CuAu-ordered Ga0.5Al0.5N
functional: HSE06@PBE
calculated VBM–CBM gap: 3.95 eV

Ta2InC in P63/mmc, no. 194
functional: LAK
volume: 16.0 A^3/atom

orthorhombic CrB, +1% uniaxial strain parallel to [010]
functional: PET-OMat-S (machine-learned potential)
energy relative to the unstrained structure: 1.249 meV/atom
axial stress under uniaxial loading (tensile positive): 4.892 GPa

WAg in Cmmm, no. 65, under an applied pressure of 5 GPa
functional: PBEsol
volume: 15.7 A^3/atom

Ti2MoAlC2 in P63mc, at 2.5 GPa
functional: PBE
ΔV/V0: -1.336 %

RbV3O8 in P21/m, no. 11
functional: PBE+U
a: 5.131 Å
lattice parameter b: 8.699 Å
c-axis length: 8.187 Å
β (conventional cell): 98.90 deg
observed: a = 4.986 Å (single crystal, single-crystal X-ray diffraction, on the paper's own axes)

ordered GeS0.5Se1.5 in C2, no. 5, (100) biaxial strain, ε = +2%
functional: revPBE
energy relative to the unstrained structure: 0.544 meV/atom
average of the two in-plane principal stresses (tension taken as positive): 0.295 GPa

ordered Hf0.25Zr0.5Ti0.25O2 in I-42m, no. 121, +0.5% uniaxial strain parallel to [110]
functional: PBEsol
volume: 10.8 A^3/atom

SnPt2S6, sheet
functional: r²SCAN
E_vac − E_VBM: 6.70 eV

YCrO4 in I41/a, -2% biaxial strain in the (001) plane
functional: PW91
N(E) within ~0.4 eV of EF: 0.358 states/eV per atom
DOS spin polarization near EF: 94.21 %
maximum atom-resolved spin moment: 0.905 μ_B

ordered HfSi0.75Ge0.25 in P2/m, no. 10
functional: PET-OMat-S (machine-learned potential)
volume: 18.1 A^3/atom

In2GaP3 in Cm, no. 8
functional: PBE+D3
volume: 24.4 A^3/atom